| Formula | Symmetry | System | Theory | Remark | Average volume per atom [Å³/atom] | expt. |
|---|---|---|---|---|---|---|
| TiSiC₂ | P3m1 | uniaxial [11̄00] strain of -0.8% | MACE-MPA-0 (machine-learned potential) | - | 12 | - |
| Ir₃Ge₇ | Im3̄m | - | DFT (PBEsol) | - | 16 | - |
| Ti2N2O | Cmc21 | - | MACE-MPA-0 (machine-learned potential) | - | 17 | - |
| CoIr₂Ru₃ | P3̄m1 | uniaxial [0001] strain of -1.5% | PET-OMat-S (machine-learned potential) | - | 14 | - |
| Pt₅SSe₅Te₄ | P3m1 | - | PBE+D3(BJ) | - | 21 | - |
| ZnCd₅Te₆ | P3m1 | +1.5% (112̄0) biaxial strain | bond-order (force field) | - | 33 | - |
| C15 Co₂Nb | - | -2.25% (110) biaxial strain | DFT (PBE) | - | 12 | unstrained Co2Nb (Fd-3m): volume = 12.95 Å³/atom (diffraction) |
| PtVTe₄ | P2/m | -2.4% (001) biaxial strain | MACE-MPA-0 (machine-learned potential) | - | 26 | - |
| ZnMnS₂ | Cm | -1.5% (010) biaxial strain | PET-OMat-S (machine-learned potential) | - | 21 | - |
| Cd₄N | Pm3̄m | - | PW91 | - | 21 | - |
| AlB₅N₄P₂ | Amm2 | - | MACE-MPA-0+D3(BJ) (machine-learned potential) | - | 11 | - |
| LiVO2 | R3m | - | MACE-MPA-0 (machine-learned potential) | doubtful: it relaxed to a cell whose proportions differ from the given one's by over 8% | 10 | - |
| Sr2TiZrO6 | P4/mmm | - | r2SCAN meta-GGA | - | 13 | - |
| Cu₃Mn₃SbP₂ | P6̄ | - | MACE-MPA-0 (machine-learned potential) | not the ground state | 14 | - |
| face-centered cubic Ni | - | - | rev-vdW-DF2 | - | 11 | volume = 10.94 Å³/atom (293 K, diffraction) |
| FeMnSr₂O₆ | P4/mmm | -1.6% (100) biaxial strain | MACE-MPA-0 (machine-learned potential) | - | 12 | - |
| TiHfO₄ | Pmn2₁ | uniaxial [010] strain of -1.5% | DFT (PBEsol) | - | 18 | - |
| HgCdS₂ | Cm | - | DFT (PBEsol) | - | 25 | - |
| NaAuRe2O8 | I-4 | at 4.5 GPa | PET-OMAD-S (machine-learned potential) | - | 13 | - |
| elpasolite YNaCs₂Br₆ | - | - | r2SCAN+SOC | - | 36 | volume = 36.12 Å³/atom (diffraction) |
| MgZnO2 | Pmn21 | - | DFT (PBE) | - | 12 | - |
| Al₃Ta₃C₅ | P6₃/mmc | at a pressure of 5 GPa | DFT (PBEsol) | - | 11 | - |
| Li6CdZn | R-3m | -3.6% biaxial strain in the (0001) plane | DFT-LDA | - | 15 | - |
| GeGa₂Te₄ | R3m | - | DFT-LDA | - | 26 | - |
| Nb₂SiN | P4/mmm | - | TPSS | - | 14 | - |
| Ga₄Au₄Se₆TeS | Amm2 | - | DFT (PBE) | - | 38 | - |
| LiBaLaTeO6 | F-43m | - | DFT (PBEsol) | - | 13 | - |
| InGaAs₂ | C2/m | - | r2SCAN meta-GGA | - | 21 | - |
| Li₂BrCl | P4/mmm | - | PET-MAD-S 1.6+D3(BJ) (machine-learned potential) | - | 18 | - |
| TiO₂ | Fd3̄m | -1.2% (001) biaxial strain | DFT (PBEsol) | - | 24 | unstrained TiO2 (P42/mnm): volume = 10.39 Å³/atom (diffraction) |
| Hf₂Ti₃C₂N₃ | Imm2 | - | r2SCAN meta-GGA | - | 11 | - |
| Ni₂Pd | I4/mmm | - | EAM (force field) | - | 12 | - |